Computed values

Calculations on KBa2BiO5 in Immm (-2% biaxial strain in the (010) plane) with r²SCAN (remark: without LO-TO splitting) yield a top optical phonon of 616 cm-1.
Calculations on BaPd₂Si in R3̄m with HSEsol yield a calculated band gap of 0.0 eV.
With r²SCAN, we obtain for VNbMoP₃ in R3 ((0001) biaxial strain, ε = +0.8%) a volume of 15 Å³/atom.
Calculations on SrRhAs in P6₃/mmc with PET-OMat-S (machine-learned potential) yield a shear modulus (Hill average) of 25.60 GPa, a Young's modulus (Hill average) of 68.13 GPa, an elastic constant C11 of 131.4 GPa, an elastic constant C12 of 87.50 GPa, an elastic constant C13 of 33.90 GPa and an elastic constant C33 of 77.65 GPa.
Calculations on NiPt in R3̄m with r²SCAN yield a density of states within about 0.2 eV of the Fermi level of 1.079 states/eV per atom, a mean Fermi velocity of 3.809 10⁵ m/s, a spin polarisation near the Fermi level of -65.03 % and a largest spin moment on one atom of 0.940 μB. In experiments on Ni0.5Pt0.5 (alloy, Fm-3m), the ordered moment is 0.28 μB (for Ni, magnetic diffuse neutron scattering).
With PBEsol, we obtain for antifluorite Mg₂Si (uniaxially strained by +1% along [111]) a lowest optical phonon at the zone centre (negative if imaginary) of 254.5 cm⁻¹.
Calculations on Ta₃NbAs₂P₂ in Cm with r²SCAN yield a highest zone-centre vibration of the computed cell of 395.4 cm⁻¹ and an energy of mixing from Nb2AsP and Ta2AsP in the Cm structure of -0.199 meV/atom.
With HISS+SOC, we obtain for In₂Sb in P6₃/mmc a calculated band gap of 0.0 eV.